crystal  symmetry  system  theory  result  expt.
cubic barium indium oxide (BaIn$_2$O$_4$)  Fd-3m  P = 6 GPa  r²SCAN+D3(BJ)  lowest optical phonon at the zone centre (negative if imaginary) 92.77 cm⁻¹; mean electronic relative permittivity 3.975; long-wavelength refractive index (mean over directions) 1.994; birefringence (extraordinary less ordinary index) 0.000  -
Ta2Se  P4/nmm  +1% biaxial strain in the (001) plane  rVV10  lowest optical phonon at the zone centre (negative if imaginary) 44.84 cm⁻¹  -
tetragonal Ca-La-Hg compound CaLa$_2$Hg$_3$  P4/mmm  -  HSE06 hybrid DFT  lowest optical phonon at the zone centre (negative if imaginary) 42.22 cm⁻¹  -
hexagonal Hf-Sn compound Hf$_2$Sn  P6$_3$/mmc  -  DFT (PBEsol)  lowest optical phonon at the zone centre (negative if imaginary) 51.63 cm⁻¹; resistivity from phonons at 300 K (in the basal plane) 60.52 μΩ cm; resistivity from phonons at 300 K (along c) 21.32 μΩ cm; electron-phonon coupling constant λ 0.235; electrons' mean free path at 300 K 8.948 nm  -
rock-salt barium telluride  Fm-3m  (110) plane strained biaxially by -1.5%  DFT (PBEsol)  lowest optical phonon at the zone centre (negative if imaginary) 94.32 cm⁻¹; mean lattice thermal conductivity at 300 K 8.643 W/(m K); mean lattice thermal conductivity at 300 K with a single isotope of each element 8.870 W/(m K)  -
hexagonal Ti$_2$BP  P6$_3$/mmc  -  PET-OMAD-S (machine-learned potential)  lowest optical phonon at the zone centre (negative if imaginary) 157.2 cm⁻¹  -
orthorhombic AlIn$_2$BAs$_4$  Amm2  P = 1 GPa  r2SCAN meta-GGA  lowest optical phonon at the zone centre (negative if imaginary) 46.49 cm⁻¹  -
BaSr3H4N4  Imm2  -  r²SCAN+D4  lowest optical phonon at the zone centre (negative if imaginary) 89.82 cm⁻¹; mean electronic relative permittivity 4.106; long-wavelength refractive index (mean over directions) 2.026  -
tetragonal CdCu$_2$SiSe$_4$  I-42m  -  PET-OMat-S+D3(BJ) (machine-learned potential)  lowest optical phonon at the zone centre (negative if imaginary) 33.93 cm⁻¹  -
monoclinic BiScKCsS$_4$  P2/m  -  r²SCAN+D3(BJ)  lowest optical phonon at the zone centre (negative if imaginary) 50.24 cm⁻¹; mean electronic relative permittivity 6.079; long-wavelength refractive index (mean over directions) 2.466  -
orthorhombic titanium disulfide (TiS$_2$)  Pca2$_1$  -  r2SCAN meta-GGA  lowest optical phonon at the zone centre (negative if imaginary) 117.2 cm⁻¹  -
monoclinic AlGa$_3$N$_3$Sb  Cm  (001) plane strained biaxially by +1.2%  PET-OMat-S (machine-learned potential)  lowest optical phonon at the zone centre (negative if imaginary) 106.1 cm⁻¹  -
ScRhPt2  P4/mmm, #123  -  SevenNet-0 (machine-learned potential)  lowest optical phonon at the zone centre (negative if imaginary) 60.23 cm⁻¹  -
cubic Rh-Ru compound Rh$_3$Ru  Pm-3m  -  DFT (PBEsol)  lowest optical phonon at the zone centre (negative if imaginary) 180.3 cm⁻¹  -
half-Heusler BiCoZr  -  -  DFT (PBEsol)  lowest optical phonon at the zone centre (negative if imaginary) 178.9 cm⁻¹; mean lattice thermal conductivity at 300 K 17.75 W/(m K); mean lattice thermal conductivity at 300 K with a single isotope of each element 18.09 W/(m K)  thermal conductivity 9 W/(m K) (polycrystal, 295 K, less the electrons' part)
monoclinic Al$_3$GaP$_3$As  Pm  -  GFN1-xTB (tight binding)  lowest optical phonon at the zone centre (negative if imaginary) 67.83 cm⁻¹  -